Computed values

tetragonal LaO4V (I4_1/amd) was studied in hybrid DFT (HSE06), where its lattice constant a equals 7.461 Å, its lattice constant c equals 6.517 Å, its density equals 4.648 g/cm³, its mean distance to the nearest neighbour equals 1.832 Å, its shortest distance from La to its first shell of neighbours equals 2.477 Å and its longest distance from La to its first shell of neighbours equals 2.542 Å. As measured, it has a = 7.457, c = 6.548 Å (powder).
orthorhombic Br2OV (Immm) (FM state) was studied in r2SCAN+D3(BJ), where its lattice constant a equals 3.593 Å, its lattice constant b equals 3.643 Å, its lattice constant c equals 12.74 Å, its density equals 4.517 g/cm³ and its mean distance to the nearest neighbour equals 2.168 Å.
Zr5Tl (Cmmm) (+2.4% biaxial strain in the (010) plane) was studied in DFT (r2SCAN), where its lattice constant a equals 4.569 Å, its lattice constant b equals 13.47 Å, its lattice constant c equals 4.522 Å, its density equals 7.884 g/cm³, its mean distance to the nearest neighbour equals 3.179 Å and its shortest distance from Zr to its first shell of neighbours equals 3.176 Å.
stannite Ag2ZnSiSe4 (I-42m) (-1% biaxial strain in the (001) plane) was studied in hybrid DFT (HSE06), where its lattice constant a equals 5.534 Å, its lattice constant c equals 12.64 Å, its density equals 5.363 g/cm³, its mean distance to the nearest neighbour equals 2.404 Å, its shortest distance from Ag to its first shell of neighbours equals 2.654 Å and its longest distance from Ag to its first shell of neighbours equals 2.654 Å.
Within DFT (r2SCAN), rhombohedral intermetallic Sr3Rh7Cu2 (R-3m) is found to have a lattice constant a of 5.376 Å, a lattice constant c of 25.54 Å, a density of 8.654 g/cm³, a mean distance to the nearest neighbour of 2.710 Å, a shortest distance from Rh to its first shell of neighbours of 2.563 Å and a longest distance from Rh to its first shell of neighbours of 2.710 Å.
Within DFT (r2SCAN), monoclinic ordered Ta0.5Nb0.5N (Cm) is found to have a lattice constant a of 13.27 Å, a lattice constant b of 3.163 Å, a lattice constant c of 5.464 Å, a density of 9.591 g/cm³, a mean distance to the nearest neighbour of 1.972 Å and a β of the conventional cell of 114.3 °.
orthorhombic chromium carbide (Cr2C) (Fddd) was studied in DFT (r2SCAN), where its lattice constant a equals 4.093 Å, its lattice constant b equals 7.360 Å, its lattice constant c equals 14.02 Å, its density equals 7.298 g/cm³, its mean distance to the nearest neighbour equals 2.115 Å and its shortest distance from C to its first shell of neighbours equals 2.106 Å.
hexagonal platinum zinc gallium silicide (Pt2Zn4GaSi) (P-6m2) was studied in DFT (r2SCAN), where its lattice constant a equals 4.197 Å, its lattice constant c equals 8.040 Å, its density equals 10.15 g/cm³ and its mean distance to the nearest neighbour equals 2.528 Å.
rhombohedral hafnium aluminum nitride (Hf5Al2N3) (R-3m) was studied in DFT (r2SCAN), where its lattice constant a equals 3.175 Å, its lattice constant c equals 50.86 Å, its density equals 11.09 g/cm³, its mean distance to the nearest neighbour equals 2.380 Å, its shortest distance from Hf to its first shell of neighbours equals 2.234 Å and its longest distance from Hf to its first shell of neighbours equals 2.281 Å.
Within hybrid DFT (HSE06), tetragonal Br2Cl4SeTl2 (I4/mmm) ((001) biaxial strain, ε = +1.5%) is found to have a lattice constant a of 7.310 Å, a lattice constant c of 10.22 Å, a density of 4.798 g/cm³, a mean distance to the nearest neighbour of 2.708 Å, a shortest distance from Se to its first shell of neighbours of 2.395 Å and a longest distance from Se to its first shell of neighbours of 2.559 Å.
Ti4BC (Imma) was studied in DFT (r2SCAN), where its lattice constant a equals 6.137 Å, its lattice constant b equals 6.237 Å, its lattice constant c equals 8.768 Å, its density equals 4.241 g/cm³, its mean distance to the nearest neighbour equals 2.127 Å and its shortest distance from Ti to its first shell of neighbours equals 2.118 Å.
tetragonal intermetallic Ru4Pd4Ni (I4/mmm) was studied in DFT (r2SCAN), where its lattice constant a equals 8.154 Å, its lattice constant c equals 3.773 Å, its density equals 11.77 g/cm³, its mean distance to the nearest neighbour equals 2.614 Å, its shortest distance from Ni to its first shell of neighbours equals 2.680 Å and its longest distance from Ni to its first shell of neighbours equals 2.812 Å.
YSc2In2N5 (I4/mmm) was studied in DFT (r2SCAN), where its lattice constant a equals 3.300 Å, its lattice constant c equals 23.28 Å, its density equals 6.269 g/cm³ and its mean distance to the nearest neighbour equals 2.258 Å.
Within DFT (r2SCAN), orthorhombic AgInSTe (I2_12_12_1) (under uniaxial strain of +2% in the [100] direction) is found to have a lattice constant a of 6.204 Å, a lattice constant b of 6.274 Å, a lattice constant c of 11.94 Å, a density of 5.464 g/cm³, a mean distance to the nearest neighbour of 2.604 Å and a shortest distance from Te to its first shell of neighbours of 2.778 Å.
Y2ScInN4 (Cmmm) was studied in hybrid DFT (HSE06), where its lattice constant a equals 6.676 Å, its lattice constant b equals 9.484 Å, its lattice constant c equals 3.359 Å, its density equals 6.147 g/cm³ and its mean distance to the nearest neighbour equals 2.328 Å.
Within DFT (r2SCAN), HgB2GeO6 (R-3) is found to have a lattice constant a of 4.744 Å, a lattice constant c of 15.54 Å, a density of 6.430 g/cm³, a mean distance to the nearest neighbour of 1.530 Å, a shortest distance from O to its first shell of neighbours of 1.377 Å and a longest distance from O to its first shell of neighbours of 1.377 Å.
tetragonal lanthanum nickel oxide (La3Ni2O6) (I4/mmm) ((001) biaxial strain, ε = -1.2%) was studied in DFT (r2SCAN), where its lattice constant a equals 3.885 Å, its lattice constant c equals 19.66 Å, its density equals 7.054 g/cm³, its mean distance to the nearest neighbour equals 2.143 Å, its shortest distance from La to its first shell of neighbours equals 2.342 Å and its longest distance from La to its first shell of neighbours equals 2.545 Å. Experiment gives unstrained La3Ni2O6 (I4/mmm) a = 3.969, c = 19.315 Å (298 K, diffraction).
Within DFT (r2SCAN), trigonal ordered Mg0.25Zn0.75S0.75Te0.25 (P3m1) is found to have a lattice constant a of 3.993 Å, a lattice constant c of 26.07 Å, a density of 4.099 g/cm³, a mean distance to the nearest neighbour of 2.383 Å, a shortest distance from S to its first shell of neighbours of 2.320 Å and a longest distance from S to its first shell of neighbours of 2.457 Å.
rhombohedral CGe5Si8 (R3m) ((0001) biaxial strain, ε = -3%) was studied in DFT (r2SCAN), where its lattice constant a equals 3.698 Å, its lattice constant c equals 66.34 Å, its density equals 3.804 g/cm³, its mean distance to the nearest neighbour equals 2.259 Å, its shortest distance from Si to its first shell of neighbours equals 2.203 Å and its longest distance from Si to its first shell of neighbours equals 2.389 Å.
monoclinic intermetallic Ti5In2 (C2/m) was studied in DFT (r2SCAN), where its lattice constant a equals 9.835 Å, its lattice constant b equals 3.902 Å, its lattice constant c equals 6.681 Å, its density equals 6.110 g/cm³, its mean distance to the nearest neighbour equals 2.844 Å and its β of the conventional cell equals 96.13 °.
Al6Se5S (P3m1) (+3% biaxial strain in the (0001) plane) was studied in HSE06+D3, where its lattice constant a equals 3.814 Å, its lattice constant c equals 24.52 Å, its density equals 3.165 g/cm³, its mean distance to the nearest neighbour equals 2.450 Å, its shortest distance from Se to its first shell of neighbours equals 2.463 Å and its longest distance from Se to its first shell of neighbours equals 2.463 Å.
Within DFT (r2SCAN), BaAl2HfO6 (P4/mmm) is found to have a lattice constant a of 3.735 Å, a lattice constant c of 7.439 Å, a density of 7.454 g/cm³ and a mean distance to the nearest neighbour of 1.990 Å.
triclinic C30H12O4 (P-1) was studied in rVV10, where its lattice constant a equals 8.928 Å, its lattice constant b equals 9.379 Å, its lattice constant c equals 11.89 Å, its density equals 1.658 g/cm³ and its mean distance to the nearest neighbour equals 1.222 Å. Experiment gives C30H12O4 (P-1) a = 8.91, b = 9.404, c = 11.968 Å (single crystal, 100 K, synchrotron single-crystal X-ray diffraction, on the paper's own axes).
Within DFT (r2SCAN), tetragonal lanthanum manganese cobalt arsenide (La2MnCo3As4) (P-4m2) is found to have a lattice constant a of 4.207 Å, a lattice constant c of 9.860 Å, a density of 7.699 g/cm³ and a mean distance to the nearest neighbour of 2.565 Å.